Calculated properties

We ran EAM (force field) on hexagonal Fe7Ni (space group P-6m2) (-3% uniaxial strain parallel to [0001]) and found that its cell volume per atom is 12 Å³/atom. We ran PBE+D3(BJ) on cubic Se (space group Pm-3m) and found that its cell volume per atom is 22 Å³/atom. Experimentally, Se (P21/c) has a volume of 30.28 Å³/atom (diffraction).